Formula & Space group & System & Theory & Remark & Result & observed \\
\hline
Pb3HfTi2O9 & Cmmm & - & PW91 & - & calculated electronic band gap 2.10 eV & - \\
SnTiPb$_{2}$O$_{6}$ & I4/m & - & WC & - & calculated E$_{g}$ (direct) 2.245 eV & - \\
Ga4As3Bi & Pmm2 & -1.5% biaxial strain in the (001) plane & SevenNet-0 (machine-learned potential) & - & energy difference ΔE with respect to the unstrained lattice 2.285 meV atom⁻¹; ⟨σ$_{∥}$⟩ (tension positive) -0.959 GPa & - \\
Ag4SbAs & P4mm & -1.5% uniaxial strain along [100] & GGA-PBE & - & volume per atom 20.4 Å³ per atom & - \\
ordered Hg$_{0.25}$Cd$_{0.75}$S$_{0.5}$Se$_{0.5}$ & P3m1 & ε$_{biax}$ = +2% in the (0001) plane & GW (G0W0@PBEsol) & - & calculated E$_{g}$ (direct) 0.613 eV & - \\
MnSiN$_{2}$ & Pna2$_{1}$ & - & LDA & - & hole effective mass (harmonic mean over directions) 1.280 m_e; largest atomic spin magnetic moment 4.278 μB & - \\
Ni$_{4}$CoSi$_{10}$ & Immm & ε$_{biax}$ = -3% in the (100) plane & GFN1-xTB (tight binding) & - & volume per atom 14.3 Å³ per atom & - \\
InAlN2 & P3m1 & - & optB88-vdW & - & volume per atom 13.3 Å³ per atom & - \\
ordered Mg$_{0.5}$Zn$_{0.5}$Sc$_{2}$O$_{4}$ & F-43m & uniaxial strain ε = -2.4% along [001] & GGA-PBEsol & - & conduction-band effective mass 0.57 m_e & - \\
BaSrHf2O6 & P4/mmm & - & HSE & - & calculated E$_{g}$ (direct) 5.522 eV & - \\
VTiO$_{4}$ & Pmn2$_{1}$ & - & WC & - & net magnetic moment μ 0.17 μB/atom & - \\
NiMnAg$_{2}$O$_{4}$ & C2/c & - & PBE+U & - & E$_{f}$ -1.01 eV per atom & - \\
WNb$_{2}$CN$_{2}$ & Cm & - & GGA-PBE & - & E$_{f}$ -0.76 eV per atom & - \\
Ti$_{2}$ZrN$_{3}$ & P-3m1 & P3m1 configuration, 17% heteroatomic pairs & optB86b-vdW & - & density of states within about 0.4 eV of the Fermi energy 0.379 states/eV per atom & - \\
Ni$_{3}$PdRu$_{4}$Si$_{4}$ & Pm & uniaxial strain ε = -1% along [010] & LAK & - & density of states within about 0.4 eV of the Fermi energy 0.647 states/eV per atom & - \\
β-GaSe & P6$_{3}$/mmc & - & PBE+D3(BJ) & - & volume per atom 24.7 Å³ per atom & volume 24.13 Å³/atom (diffraction) \\
rock-salt CsI & - & ε$_{biax}$ = -3% in the (001) plane & LAK & - & volume per atom 55.2 Å³ per atom & unstrained CsI (Pm-3m): volume 47.62 Å³/atom (diffraction) \\
TaNb$_{3}$CN$_{3}$ & Pmm2 & - & PET-OMat-S (machine-learned potential) & without LO-TO splitting & highest-frequency Γ mode without LO–TO splitting 648 cm⁻¹ & - \\
LiMnVF6 & P42nm & - & HSE & - & net magnetic moment μ 0.78 μB/atom & - \\
BaSrPd4Bi4 & C2/m & - & PET-OMAD-S (machine-learned potential) & - & compression modulus 61 GPa & - \\
Ti$_{4}$NbZr$_{3}$Si$_{8}$ & Pmm2 & ε$_{biax}$ = -1.6% in the (001) plane & MACE-MPA-0 (machine-learned potential) & - & volume per atom 15.9 Å³ per atom & - \\
WTiO$_{5}$ & I4mm & - & GGA-PBE & without LO-TO splitting & highest-frequency Γ mode without LO–TO splitting 999 cm⁻¹ & - \\
ScGa3O6 & Cm & +3% biaxial strain in the (001) plane & r²SCAN & - & energy difference ΔE with respect to the unstrained lattice 10.19 meV atom⁻¹; ⟨σ$_{∥}$⟩ (tension positive) 5.587 GPa & - \\
Ir$_{3}$Cr & Pm-3m & - & MACE-MPA-0 (machine-learned potential) & - & frequency of the lowest Γ-point optical mode (negative values denote imaginary frequencies) 115.7 cm⁻¹ & - \\